First-principles data

PET-OMat-S (machine-learned potential) run on hcp Sc in P63/mmc, at 1.5 GPa finished: lowest zone-center optical phonon frequency (negative if imaginary) = 127.0 1/cm
r2SCAN+D3(BJ) run on orthorhombic SiP2 in #55, strained +4.5% in shear between [010] and [001] finished: electron effective mass = 0.32 mₑ
HSE06@PBE run on CdRbGeAs2 in #2 finished: calculated energy band gap = 1.21 eV
DFT-PBEsol run on Ga2CdS4 in #227 finished: formation enthalpy = -0.61 eV/atom
DFT-PBE run on Ta3S4 in #12, +1% axial strain in the [100] direction finished: V/N = 17.6 Å³/atom
MACE-MPA-0 (machine-learned potential) run on RhO2 in Fm-3m finished: total energy with respect to the rutile-type structure = 285.7 meV/atom
DFT (LDA) run on BiSbSeTe2 in #8 (remark: doubtful: it includes the strain energy of another functional's geometry) finished: energy relative to the ordered P21/m structure = 1.116 meV/atom
DFT-PBEsol run on Ti2SiGe in Pmmm, at 20 GPa finished: V/N = 13.2 Å³/atom
optB88-vdW run on In2NP in #160 finished: V/N = 21.3 Å³/atom
DFT-PBE run on Bi2ZrSnBr2, sheet finished: workfunction = 4.35 eV
PET-OMat-S (machine-learned potential) run on SrMgO2 in Pnma finished: G_H = 64.04 GPa, Young's modulus (Voigt–Reuss–Hill average) = 158.1 GPa, Poisson's ratio (Voigt–Reuss–Hill average) = 0.234, polycrystalline longitudinal elastic wave velocity v_l = 6.490 km/s, transverse sound velocity v_t of the polycrystalline aggregate = 3.824 km/s, elastic-constant Debye temperature T_D = 528.0 K
BLYP run on C14 Zn2Ti in #194, +1.5% (0001) biaxial strain (remark: doubtful) finished: electronic density of states near the Fermi level (within about 0.4 eV) = 1.162 states/eV per atom
SevenNet-0 (machine-learned potential) run on RuAgCo in #107 finished: formation enthalpy = 0.28 eV/atom
DFT (LDA) run on ReSnS4 in #10, under 4 GPa (remark: doubtful: the average over energy may be far from the value at the Fermi level itself, and can even change the other way) finished: electronic density of states near the Fermi level (within about 0.2 eV) = 0.601 states/eV per atom
optB88-vdW run on AlLu4LiS8 in #216 finished: formation enthalpy = -2.06 eV/atom
PET-OMat-S+D3(BJ) (machine-learned potential) run on Al3Ga3P5As in #156, +1% (0001) biaxial strain finished: V/N = 21.0 Å³/atom
DFT-PBE run on Sc2LuLaO6 in #164, +1% (0001) biaxial strain finished: V/N = 14.5 Å³/atom
DFT-PBEsol run on GeInSbSe4, sheet finished: ionisation energy = 5.44 eV
HSEsol run on MgO, sheet finished: ionisation energy = 6.06 eV
DFT-PBEsol run on AlLaS3 in #119, with the lattice vectors of LaAlSe3 (remark: doubtful) finished: elastic stiffness constant C44 = 11.67 GPa
rigid-ion Morse (force field) run on monoclinic Gd2O3 in #12, -1.2% (001) biaxial strain finished: V/N = 14.5 Å³/atom [experimental value: unstrained Gd2O3 (Ia-3): volume 15.80 Å³/atom (293 K, diffraction)]
PET-OMAD-S (machine-learned potential) run on Ti3V2Si3 in P63/mcm, -3% biaxial strain in the (10-10) plane, other dimensions held finished: energy difference ΔE with respect to the unstrained lattice = 30.49 meV/atom, average of the two in-plane principal stresses (tension taken as positive) = -12.42 GPa
DFT (LDA) run on NaCuS in P4/nmm, +3% biaxial strain in the (001) plane, other dimensions held (remark: doubtful: the gap is so narrow that the bands may be inverted) finished: electron effective mass = 0.08 mₑ
DFT (LDA) run on Al3Co6TaTi2 in #25, +1.5% (001) biaxial strain finished: electronic density of states near the Fermi level (within about 0.4 eV) = 0.773 states/eV per atom, largest local spin magnetic moment μ_spin = 0.001 Bohr magnetons
Tersoff (force field) run on GeSi9 in #8, -2% axial strain in the [010] direction finished: V/N = 20.1 Å³/atom
DFT-PBE run on CdRbF3 in #221, -2.25% (110) biaxial strain, out-of-plane dimension fixed finished: energy difference ΔE with respect to the unstrained lattice = 8.827 meV/atom, average of the two in-plane principal stresses (tension taken as positive) = -3.168 GPa
DFT-PBEsol run on HgMg2Te3 in #119 finished: formation enthalpy = -0.59 eV/atom
PBE+D3(BJ) run on Bi2Sb2Se3Te3 in #8, under 1.5 GPa finished: longest Bi bond length in the first coordination shell = 3.226 Å, volume strain ε_V = -3.404 %
RPBE run on AgKO in #139 (remark: doubtful: it includes the strain energy of another functional's geometry) finished: formation enthalpy = -0.74 eV/atom
DFT-PBE run on ZnLi6O4 in #137, +1.5% (001) biaxial strain finished: length of lattice vector a = 6.667 Å, unit-cell parameter c = 4.645 Å, ρ = 2.751 g/cc, average nearest-neighbor distance = 1.956 Å, shortest bond length from O to its first coordination sphere = 1.927 Å, longest O bond length in the first coordination shell = 2.138 Å
PET-MAD-S 1.6 (machine-learned potential) run on Cd3STe2 in #139 finished: V/N = 25.9 Å³/atom
GW (G₀W₀@PBE) run on AlGa3N4 in #6, under 16 GPa finished: calculated energy band gap = 4.32 eV [experimental value: AlGa3N4 (alloy, P63mc): band gap 3.95 eV (film, 106 nm, 300 K, spectroscopic ellipsometry)]